DFT results

Bi2O3 in P-421c by hybrid DFT (HSE06) -> calculated E_g 2.68 eV; vs measured: optical gap = 2.27 eV (from a Tauc plot for an indirect gap, at an unstated temperature, by diffuse reflectance, on a powder)
Ba2H3I in P-3m1, (10-11) surface plane by DFT (r2SCAN) -> E_surf 0.32 J m-2